{"compound": "HgMgC4N4S4", "space_group": "I-4", "method": "vdW-DF3-opt1", "remark": "doubtful: it relaxed to a cell whose proportions differ from the given one's by over 8%", "volume [Å3/atom]": 18.3}
{"compound": "SnSSe", "space_group": "Pmn21", "method": "HSE06+D3(BJ)", "calculated bandgap [eV]": 1.42, "experiment": "SnSSe (alloy, P-3m1): band gap 1.59 eV (nanostructure, diffuse reflectance)"}
{"compound": "GdSF", "space_group": "P4/nmm, No. 129", "method": "vdW-DF2", "magnetization M [Bohr magnetons per atom]": 2.33}
{"compound": "TaRh2Al", "space_group": "I4/mmm", "method": "r2SCAN", "ρ_ph(300 K) in the ab plane [μΩ cm]": 60.85, "phonon-induced electrical resistivity in the c direction at room temperature [μΩ cm]": 19.76, "λ": 0.383, "electron mean free path at room temperature [nm]": 6.909}